Calculated properties

Formula  Symmetry  System  Functional  Result  measured
ZnS  R3m  +4.5% biaxial strain in the (0001) plane  LDA  computed smallest direct gap 1.413 eV  unstrained ZnS (zincblende, F-43m): band gap 3.54 eV (300 K, direct)
Mg3ZnCl8  C2  -  GGA-PBEsol  density 2.000 g/cm³; mean distance to the nearest neighbour 2.311 Å; β of the conventional cell 90.06 °; mean distance from Zn to its 4 nearest neighbours 2.264 Å; mean distance from Mg to its 4 nearest neighbours 2.349 Å  -
fluorite-type PbF₂  -  -  r²SCAN+SOC  computed band gap 4.5 eV  band gap 5.84 eV (298 K, reflectance)
NbTa₃Te₈  R-3m  -  LDA  density of states within about 0.4 eV of the Fermi level 0.616 states/eV per atom  -